crystal & space group & case & observed & theory & result \\
\hline
cubic molybdenum phosphide & Fm$\bar{3}$m & - & - & PET-OMAD-S (machine-learned potential) & E$_{f}$ -0.05 eV/atom \\
tetragonal Mo$_{2}$Al$_{3}$ & P4/m & - & - & PBEsol & atomic volume 15.0 A^3/atom \\
V2WMoSi4 & Pmm2 & - & - & PBEsol & lowest zone-centre optic mode frequency (negative when imaginary) 68.06 1/cm; electron-phonon mass enhancement parameter λ 0.488; electron mean free path λ (300 K) 4.720 nm \\
rhombohedral InGa$_{4}$N$_{2}$As$_{3}$ & R3m & - & - & PET-OMat-S (machine-learned potential) & elastic tensor component C$_{44}$ 34.43 GPa; ν$_{H}$ 0.282; empirically estimated Vickers hardness 5.745 GPa; longitudinal wave velocity of the polycrystalline aggregate 4.790 km/s; polycrystalline shear wave velocity 2.637 km/s; Debye temperature Θ$_{D}$ from the average sound velocity 324.4 K \\
Ca2Ag3Ga & Cm & - & - & PBEsol+D3(BJ) & near-Fermi-level density of states (DOS, window half-width ≈ 0.2 eV) 0.550 states/eV per atom \\
cubic Ca$_{4}$Po$_{3}$Te & Pm$\bar{3}$m & - & - & revTPSS & E$_{mix}$ (ref. CaPo and CaTe, both Fm$\bar{3}$m) 3.909 meV/atom \\
perovskite strontium ferrate(IV) & - & [001] axis strained uniaxially by +3% & unstrained SrFeO3 (Pm-3m): saturation moment per atom = 0.7 μB (in a saturating field, 4 K, pulsed-field magnetization along [111]) & LDA+U & net magnetization 0.83 Bohr magnetons per atom \\
hexagonal VCoGe & P6$_{3}$/mmc & biaxial ε$_{∥}$ = -2.4%, (0001) plane & - & vdW-DF3-opt1 & atomic volume 11.8 A^3/atom \\